First-principles data

Si6C3SnGe2 (Cm), (010) surface, t_film = 10.8 Å by DFT-PBE -> workfunction 4.77 eV
RuWO5 (Amm2), (010) surface, 3.9 Å film by DFT (LDA) (remark: doubtful) -> electronic density of states near the Fermi level (within about 0.2 eV) 0.254 states/eV per atom
Sn2SiGeO8 (Pmmm) by DFT-r2SCAN -> θD from the mean sound velocity 661.5 K
CsCl-type IrGa (Pm-3m), (110) surface, t_film = 4.3 Å by DFT-PBE -> ⟨dNN⟩ 2.657 Å, height difference between the highest and lowest nuclei in the film 2.380 Å, shortest nearest-neighbor distance 2.657 Å
ZrTi3O8 (C222) by rigid-ion Morse (force field) -> θD from the mean sound velocity 548.0 K
BaCO3 (Pnma), (001) surface, t_film = 17.7 Å by PBE+D3(BJ) -> surface energy 0.67 J/m2
Ca4Bi2O (I4/mmm), (100) surface, t_film = 11.7 Å by DFT-PBE (remark: doubtful: it includes the strain energy of another functional's geometry) -> surface energy 0.91 J/m2
HfMoN2 (P-6) by DFT-PBE -> volume per atom 11.6 A^3/atom
GeSSe (P3m1), tantalum-for-germanium substitution (Ta_Ge), 1/9 substitution by PET-OMAD-S+D3(BJ) (machine-learned potential) -> substitution energy -1.75 eV
fluorite-type PtSn2 (Fm-3m), (111) surface, t_film = 3.8 Å by DFT (LDA) -> electronic density of states near the Fermi level (within about 0.2 eV) 0.708 states/eV per atom
Al5InP3As3 (Cm) by DFT-PBEsol (remark: without LO-TO splitting) -> highest Γ-point phonon frequency 408 cm^-1
CsMn2P2 (I4/mmm) by DFT (LDA) -> electronic density of states near the Fermi level (within about 0.2 eV) 0.772 states/eV per atom, DOS spin polarization near EF -67.56 %, maximum site-projected spin moment 1.719 Bohr magnetons; vs expt.: ordered moment 2.94 μB (for Mn, at 3.5 K, by neutron diffraction, on a powder)
γ-TeO2, (010) surface, t_film = 7.7 Å by DFT-PBEsol -> ionization potential 5.93 eV
ThBiSe (P4/nmm), zirconium-for-thorium substitution (Zr_Th), 1/8 substitution by r2SCAN+SOC (remark: doubtful: it includes the strain energy of another functional's geometry) -> substitution energy 1.78 eV
rutile-type ZrO2, (100) surface, t_film = 9.8 Å by DFT-PBE -> ⟨dNN⟩ 2.020 Å, height difference between the highest and lowest nuclei in the film 9.359 Å, shortest nearest-neighbor distance 1.998 Å
Li2TaNbO6 (R3), neutral vacant oxygen site (Va_O) (site 1 of 2), supercell size: 40 atoms by PBE0@PBE -> calculated largest energy gap near the Fermi level 4.101 eV, calculated electronic gap between occupied and empty levels 1.753 eV
Rh3IrO8 (C2/m), neutral vacant rhodium site (Va_Rh) (site 2 of 2), supercell size: 24 atoms by DFT-PBE -> electronic density of states near the Fermi level (within about 0.4 eV) 0.680 states/eV per atom
SnCuO2 (Cm) by rVV10 -> cell parameter a 6.041 Å, unit-cell edge length b 4.217 Å, c-axis lattice parameter 9.743 Å, calculated density 5.763 g cm⁻³, ⟨dNN⟩ 1.978 Å, β angle of the conventional unit cell 95.83 deg
full-Heusler Co2FeAl, (110) surface, t_film = 4.0 Å by DFT-PBEsol -> net magnetization 1.20 μB per atom
trigonal Te, substitutional antimony atom (Sb_Te), 1/27 substitution by MACE-MPA-0 (machine-learned potential) (remark: doubtful) -> substitution energy -0.32 eV
ZnTeO4 (Pnma) by DFT-PBE -> volume per atom 14.1 A^3/atom
HfTaNb2C4 (P4/mmm), zirconium-for-tantalum substitution (Zr_Ta), 1/4 substitution by PET-OMAD-S (machine-learned potential) -> substitution energy -0.74 eV
GeSe2 (I-42d), neutral interstitial oxygen atom (O_i), 24-atom host supercell, Ge-rich regime by MACE-MPA-0 (machine-learned potential) -> E_f -0.91 eV
TaV3P4 (Cm) by DFT-PBEsol -> volume per atom 13.6 A^3/atom